Simulation summary

## strontium barium titanium oxide (SrBaTi2O6) (P4/mmm, tetragonal), (001) in-plane biaxial strain of +1%
PBE0 results
calculated smallest direct gap: 4.215 eV
experimental value: SrBaTi2O6 (alloy, Pm-3m): smallest direct gap 3.96 eV (film, optical transmittance)

## tetragonal rutile SnO2, +2% equibiaxial strain in (001), other strain components zero
HSEsol results
calculated smallest direct gap: 1.903 eV
experimental value: unstrained SnO2 (rutile, P42/mnm): band gap 3.7 eV

## SnGeO4 (Pmn21, orthorhombic)
HSE06@PBE results
calculated smallest direct gap: 2.790 eV

## MgLaLuO4 (I4mm)
PBE0@PBE results
calculated smallest direct gap: 5.615 eV

## SnSi3Ge4 (P-43m, cubic), +2% equibiaxial strain in (001), other strain components zero
GFN1-xTB (tight binding) results
remark: doubtful: the gap is so narrow that the bands may be crossed or inverted
calculated smallest direct gap: 0.135 eV

## gallium aluminum nitride (Ga3AlN4) (P3m1, trigonal)
WC results
calculated smallest direct gap: 2.398 eV
experimental value: Ga3AlN4 (alloy, P63mc): band gap 3.95 eV (film, 106 nm, 300 K, spectroscopic ellipsometry)

## K2GeBr6 (P4/mnc, tetragonal)
PBE+D3(BJ) results
calculated smallest direct gap: 0.925 eV

## tantalum oxide (Ta2O5) (Pbam, orthorhombic)
PBE0 results
calculated smallest direct gap: 5.202 eV
experimental value: Ta2O5 (Amm2): band gap 4.0 eV (powder, diffuse reflectance)

## HfZrSi2O8 (I-4m2, tetragonal), (001) in-plane biaxial strain of +1.5%
PBE0@PBE results
calculated smallest direct gap: 8.107 eV

## CuAu-I AlInAs2
GW (G0W0@PBE) results
calculated smallest direct gap: 1.195 eV

## thallium tin chloride (Tl2SnCl6) (Fm-3m, cubic)
GGA-PBEsol results
calculated smallest direct gap: 2.300 eV

## Ge2Si (P3m1), +0.75% uniaxial strain along [11-20]
GGA-PBEsol results
calculated smallest direct gap: 0.385 eV